{"compound": "V6RuMo", "space_group": "P4/mmm", "method": "LDA (VWN)", "D(E) averaged from about 0.2 eV below to about 0.2 eV above EF [states/eV per atom]": 0.962}
{"compound": "MoIr2Cu", "space_group": "P4/mmm", "method": "HSE", "lowest zone-centre optic mode frequency (negative when imaginary) [cm⁻¹]": 105.4}
{"compound": "ZrTiSi", "space_group": "Fmmm", "method": "PBEsol+DMFT", "max. long-lived d moment (PM state) [μB]": 0.152, "instantaneous d-shell moment (maximum over sites) [μB]": 1.630, "quasiparticle mass enhancement factor m*/mb": 1.131}
{"compound": "Tl2PdF3Br", "space_group": "Amm2", "method": "AM05", "volume per atom [Å^3/atom]": 22.8}
{"compound": "RhAl3S6", "space_group": "R-3", "system": "ε_[0001] = -0.8%, uniaxial", "method": "DFT-LDA", "E(ε) − E(0) [meV per atom]": 0.328, "stress along the uniaxial loading direction (positive for tension) [GPa]": -0.759}
{"compound": "CaScTaIr2", "space_group": "I-4m2", "method": "HISS", "volume per atom [Å^3/atom]": 20.8}
{"compound": "CsBrI2", "space_group": "R-3m", "method": "OFR2", "volume per atom [Å^3/atom]": 42.9}
{"compound": "MgCd2S2Te", "space_group": "P3m1", "system": "at 6 GPa", "method": "HSE", "theoretical bandgap energy [eV]": 1.04}
{"compound": "WTa2Al", "space_group": "P42/mmc", "method": "GGA-PBEsol", "volume per atom [Å^3/atom]": 16.4}
{"compound": "LuSc3N4", "space_group": "P-6m2", "method": "GGA-PBEsol", "lowest zone-centre optic mode frequency (negative when imaginary) [cm⁻¹]": 139.6}
{"compound": "CsKCdO2", "space_group": "C2/m", "method": "r2SCAN+rVV10", "remark": "doubtful", "hole effective mass (harmonic mean over directions) [m0]": 2.121}
{"compound": "K3YLu2Te6", "space_group": "C2/m", "method": "HSE", "formation energy per atom [eV/atom]": -1.58}
{"compound": "V4CN3", "space_group": "P2/m", "method": "MACE-MPA-0 (machine-learned potential)", "lowest zone-centre optic mode frequency (negative when imaginary) [cm⁻¹]": 127.8}
{"compound": "WO3 (tungsten(VI) oxide)", "space_group": "Pm-3m", "method": "HSE", "volume per atom [Å^3/atom]": 13.5, "experiment": "WO3 (P21/c): volume 13.24 Å³/atom (diffraction)"}
{"compound": "Hf3Au", "space_group": "Pm-3n", "method": "HSE", "volume per atom [Å^3/atom]": 20.4}
{"compound": "Mo3Al2GaSb3", "space_group": "Fmm2", "method": "MACE-MPA-0 (machine-learned potential)", "transverse acoustic velocity vT in polycrystalline form [km/s]": 3.304, "elastic Debye temperature θD [K]": 422.9}